DFT results

| Crystal | Symmetry | Case | Method | Remark | Result | experiment |
|---|---|---|---|---|---|---|
| TiAg2Al5 | I4/mmm | on the lattice of TiCo2Al5 | vdW-DF-cx | - | computed bandgap energy 0.0 eV | - |
| intermetallic Au8Zn2Sn | C2/m | - | r²SCAN | - | average volume per atom 18 Å^3/atom | - |
| Sn2V2S3Se5 | P3m1 | treated as non-magnetic | LDA | doubtful: it includes the strain energy of another functional's geometry | energy relative to the solution obtained from ferromagnetic initial spins 53.37 meV per V atom | - |
| Mg6SeS2Te3 | P31m | +1% biaxial strain in the (0001) plane | TASK | doubtful | hole eff. mass (directional harmonic avg.) 0.607 m_0 | - |
| intermetallic AuAgPd2In2 | P3m1 | +1% isotropic strain within the (0001) plane | r²SCAN | - | DOS within ~0.2 eV of EF 0.366 states/eV per atom; mean in-plane stress σ∥ (positive = tensile) 2.416 GPa | - |
| SnS2O8 | C2/m | P = 2 GPa | HSE | - | computed lowest direct band-gap energy E_dir 4.835 eV; hole eff. mass (directional harmonic avg.) 4.039 m_0 | - |
| GaAl5PAs2Sb3 | Cm | - | B1WC | - | computed bandgap energy 1.4 eV | - |
| cubic strontium titanium oxide | - | -2.4% isotropic strain within the (111) plane | GGA-PBEsol | - | computed bandgap energy 1.8 eV | unstrained SrTiO3 (Pm-3m): band gap 3.2 eV (bulk) |
| intermetallic ScTaCoZn | P4mm | - | MACE-MPA-0 (machine-learned potential) | - | lowest zone-centre optic mode frequency (negative when imaginary) 81.01 cm⁻¹ | - |
| FeCoIn | P3m1 | - | GGA-PBEsol | - | E_f 0.2 eV per atom | - |
| NiSb4Te7 | P-3m1 | P = 2 GPa | rev-vdW-DF2 | doubtful: the average over energy may be far from the value at the Fermi level itself, and can even change the other way | DOS within ~0.4 eV of EF 0.468 states/eV per atom | - |
| Ga2Al3PAs4 | Imm2 | - | HSE | - | computed bandgap energy 2.1 eV | - |
| intermetallic YCu4Al2 | I4/mmm | - | PET-MAD-S 1.6 (machine-learned potential) | - | average volume per atom 15 Å^3/atom | - |
| SnGeSi8 | Imm2 | -1% [001] uniaxial strain | r²SCAN | - | average volume per atom 22 Å^3/atom | - |
| PF3 | Ama2 | at 2 GPa | HSE06+D3 | - | computed bandgap energy 7.3 eV | - |
| scheelite-type neodymium orthoniobate | - | - | GGA-PBEsol | - | average volume per atom 13 Å^3/atom | volume 13.63 Å³/atom (diffraction) |
| C40 VSi2 | P6422 | - | GGA-PBEsol | - | DOS within ~0.2 eV of EF 0.589 states/eV per atom; isotropic shear modulus μ (Hill approximation) 157.6 GPa; VRH-averaged elastic modulus E 369.5 GPa; C11 395.3 GPa; C12 62.19 GPa; C13 79.23 GPa | shear modulus 142 GPa, Young's modulus 331 GPa, C11 357.8 GPa (experimental value quoted from Chu et al. 1996), C12 50.6 GPa (experimental value quoted from Chu et al. 1996), C13 68.1 GPa (experimental value quoted from Chu et al. 1996) |
| C23H11F5O2S2 | P-1 | at 1.5 GPa | r²SCAN+D3(BJ) | doubtful: the cell isn't fully relaxed | lowest zone-centre optic mode frequency (negative when imaginary) 36.09 cm⁻¹ | - |
| TiPtO4 (titanium platinum oxide) | P2/m | - | RPA@r²SCAN | doubtful: it includes the strain energy of another functional's geometry | E_f -1.8 eV per atom | - |
| ScTiIr2 | P4/mmm | - | r²SCAN | - | E_f -1.1 eV per atom | - |
| CaBaNH | P6_3mc | - | GGA-PBEsol | - | E_f -0.6 eV per atom | - |
| intermetallic ScHfPb | P4/nmm | - | GGA-PBEsol | - | average volume per atom 23 Å^3/atom | - |
| intermetallic Co4Fe3Ni | P-4m2 | - | SevenNet-l3i5 (machine-learned potential) | - | C44 130.6 GPa; Poisson's ratio (Hill) 0.337 | - |
| GaIn2PAs2 | Pm | - | r²SCAN-L | doubtful: the gap is so narrow that the bands may be crossed or inverted | computed bandgap energy 0.1 eV | - |
| tetragonal iron disilicide | - | - | GGA-PBEsol | - | E_f -0.5 eV per atom | formation enthalpy -77.8 kJ/mol (tetragonal) |
| Ga3AlSb4 (gallium aluminum antimonide) | Amm2 | - | B3LYP | - | computed lowest direct band-gap energy E_dir 1.174 eV | - |
| MgMn2SeTe2 | Immm | - | GGA-PBEsol | not the ground state | E_f -0.3 eV per atom | - |
| intermetallic VAg3 | Pm-3m | - | r²SCAN | - | average volume per atom 17 Å^3/atom | - |
| Sn3TiS2Se4Te2 | P3m1 | - | r²SCAN+D3(BJ) | - | E_f -0.3 eV per atom | - |
| spinel Cr2CuTe4 | - | ↑↑ spin arrangement | GGA-PBEsol | - | average volume per atom 24 Å^3/atom | - |
| MAX-phase niobium gallium carbide | - | -0.5% [0001] uniaxial strain | r²SCAN | - | mean ε_trans 0.169 % | - |
| SnWS4 (tin tungsten sulfide) | P-4m2 | - | GGA-PBEsol | - | E_f -0.5 eV per atom | - |